First-principles data

- half-Heusler TaFeSb: GW (G0W0 from PBE) computed electronic band gap 0.6 eV; vs expt.: band gap = 0.53 eV (room-temperature FTIR reflectance)
- Pb2ScTe3F (I4mm), at 3 GPa: r²SCAN computed electronic band gap 0.7 eV
- TiIr2NiSi4 (Pm, no. 6), +3.38% [100]/[010] shear strain: revTPSS density of states N(E) averaged over approximately EF ± 0.2 eV 0.555 states/eV per atom
- ordered Sc0.5Al0.5N (P4/mmm, no. 123): GGA-PBEsol (remark: without LO-TO splitting) highest Γ-point phonon frequency 637 cm^-1